First-principles data

Pt2CoPdNi4Si4 [Amm2] (+1% biaxial strain in the (001) plane) was studied in DFT-LDA, where its N(E) within ~0.4 eV of EF equals 0.386 states/eV per atom. LaAgO3 [Pm-3m] was studied in r2SCAN meta-GGA, where its computed bandgap energy equals 0.00 eV. C6H10Cl4N4Pt [P-1] was studied in M05, where its computed Eg^dir equals 5.299 eV. intermetallic FeCoIn [I4mm] was studied in r2SCAN meta-GGA, where its N(E) within ~0.2 eV of EF equals 0.599 states/eV per atom, its Fermi-surface average of vF equals 4.320 10⁵ m/s, its spin polarization near the Fermi level equals -57.85 %, its polycrystalline shear modulus in the Voigt-Reuss-Hill approximation equals 59.28 GPa, its Hill-averaged Young's modulus equals 153.5 GPa and its elastic constant C11 equals 179.0 GPa. Within rVV10, B3N2As [R32] is found to have an elastic constant C33 of 29.91 GPa, an elastic constant C44 of 1.36 GPa and a Voigt-Reuss-Hill Poisson ratio ν_VRH of 0.243. Within r²SCAN+D3(BJ), ordered Sc2BiSe0.5S0.5 [I-4m2] is found to have an atomic volume of 22.8 Å3/atom. OsTeSe [P2/m] was studied in DFT (PBEsol), where its atomic volume equals 20.6 Å3/atom. intermetallic Cr2W5 [C2/m] (-1.2% biaxial strain in the (010) plane) was studied in r2SCAN meta-GGA, where its d_max from W to its first coordination shell equals 3.121 Å and its (010) out-of-plane strain equals 0.909 %. calcium niobium selenide (CaNb2Se6) [C2/m] was studied in r2SCAN meta-GGA, where its first-shell ⟨d⟩ at the Se site equals 2.540 Å. ordered Sr5N2Se0.5S1.5 [P1] was studied in r2SCAN meta-GGA, where its bulk modulus B0 equals 51 GPa. Within r²SCAN+D3(BJ), ordered Hg0.5Cd0.5S0.5Te0.25Se0.25 [P4/mmm] is found to have an enthalpy of formation of -0.32 eV/atom. Hf7AlC2N2 [Pmm2] (at 4 GPa) was studied in r2SCAN meta-GGA, where its atomic volume equals 14.9 Å3/atom. SrTeWO6 [P3] (on the lattice of BaTeWO6) was studied in r2SCAN meta-GGA, where its elastic constant C33 equals 44.51 GPa, its elastic constant C44 equals 21.03 GPa, its Voigt-Reuss-Hill Poisson ratio ν_VRH equals 0.275, its vL (polycrystal) equals 3.585 km s⁻¹, its transverse wave speed cT in a polycrystalline solid equals 1.996 km s⁻¹ and its ΘD (elastic) equals 261.1 K. intermetallic Co2Ir2CuRu2 [Pm] was studied in SevenNet-l3i5 (machine-learned potential), where its bulk modulus B0 equals 230 GPa. Within DFT (PBEsol), Ti2FeAuCo2Al2 [P-4m2] (-0.75% biaxial strain in the (001) plane) is found to have an a-axis length of 3.980 Å, a c-axis lattice parameter of 6.522 Å, a crystal density of 8.364 g cm⁻³, a mean nearest-neighbour distance of 2.521 Å, a minimum first-shell distance around Al of 2.511 Å and a d_max from Al to its first coordination shell of 2.989 Å. Within DFT (PBEsol), scandium tantalum oxide (ScTaO4) [Cmmm] (-2% uniaxial strain along [010]) is found to have a total (electronic + ionic) dielectric constant of 67.6. ordered MoS0.5Se1.5 [Pmm2] was studied in rev-vdW-DF2, where its enthalpy of formation equals -0.78 eV/atom. magnesium copper oxide (MgCuO2) [Cmme] was studied in TM (remark: doubtful: it includes the strain energy of another functional's geometry), where its enthalpy of formation equals -1.71 eV/atom. ordered MgS0.5Se0.5 [C2/c] was studied in rSCAN (remark: doubtful: it includes the strain energy of another functional's geometry), where its enthalpy of formation equals -1.56 eV/atom. Within r2SCAN meta-GGA, yttrium nickel palladium arsenide (Y2NiPdAs2) [Pmc2_1] (+0.8% uniaxial strain along [010]) is found to have an atomic volume of 19.2 Å3/atom. Within DFT-LDA, Sc4FeIr [P4/mmm] is found to have a N(E) within ~0.2 eV of EF of 0.710 states/eV per atom. Within DFT (PBEsol), Fe2PtNiN [P4/mmm] (at 5 GPa) is found to have a dilatation ΔV/V of -1.936 %. 6H-SiC [P63mc] was studied in GLLB-SC, where its computed Eg^dir equals 4.447 eV. Measurements on SiC (3C, F-43m) find a smallest direct gap of 6.0 eV (298 K). intermetallic Fe4PtPdNi2 [Cmmm] (at 10 GPa) was studied in PBEsol+SOC, where its total magnetic moment per atom equals 1.57 μ_B/atom. Within r²SCAN+D3(BJ), C4H11NO2 [P2_1/c] (at 4.5 GPa) (remark: without LO-TO splitting) is found to have a highest optical phonon frequency at Γ of 3492 cm⁻¹. In4Al2P3Sb2As [R3] (-2.25% biaxial strain in the (10-10) plane) was studied in DFT (PBEsol), where its energy relative to the unstrained structure equals 9.151 meV/atom and its mean in-plane stress (negative in compression) equals -2.398 GPa. MgMnSn [P4/nmm] (spins alternating (100) planes) was studied in DFT (PBEsol), where its crystal density equals 5.649 g cm⁻³ and its mean nearest-neighbour distance equals 2.767 Å. Within PET-OMat-S+D3(BJ) (machine-learned potential), In3GaTeSe3 [R3m] is found to have a polycrystalline shear modulus in the Voigt-Reuss-Hill approximation of 14.68 GPa, a Hill-averaged Young's modulus of 37.20 GPa, an elastic constant C11 of 63.00 GPa, an elastic constant C12 of 20.94 GPa, an elastic constant C13 of 12.20 GPa and an elastic constant C33 of 35.41 GPa. Within HSE06 hybrid DFT, cesium vanadium nitride (CsVN2) [Fd-3m] is found to have a computed Eg^dir of 1.280 eV, a polycrystalline shear modulus in the Voigt-Reuss-Hill approximation of 52.40 GPa, a Hill-averaged Young's modulus of 137.3 GPa, an elastic constant C11 of 168.3 GPa, an elastic constant C12 of 96.44 GPa and an elastic constant C44 of 67.49 GPa. SiSbTe3 [P1] was studied in OFR2, where its computed bandgap energy equals 0.00 eV. Measurements on SiSbTe3 (R-3) find a band gap of 0.6 eV (powder, optical absorption edge). Within r2SCAN meta-GGA, intermetallic MnZn4Cd2 [I4/mmm] (remark: not the ground state) is found to have a total magnetic moment per atom of 0.44 μ_B/atom. PdAgCuS4 [Imma] (at 1.5 GPa) was studied in DFT (PBEsol), where its atomic volume equals 17.7 Å3/atom.